Calculated properties

| compound | symmetry | case | method | result | experiment |
|---|---|---|---|---|---|
| PdNi3SiGe3 | Pm | +2.4% uniaxial strain along [100] | DFT-LDA | volume 13.3 Å3/atom | - |
| zinc-blende HgSe | - | - | PET-OMat-S (machine-learned potential) | polycrystalline shear modulus in the Voigt-Reuss-Hill approximation 14.80 GPa; Hill-averaged Young's modulus 39.45 GPa; C11 50.13 GPa; C12 34.06 GPa; C44 22.25 GPa | shear modulus 14.8 GPa (isotropic average of measured elastic constants), C11 59.5 GPa (300 K, 10 MHz ultrasonic pulse-echo), C12 44 GPa (cubic), C44 22 GPa (at 300 K, by pulse-echo sound-velocity measurements) |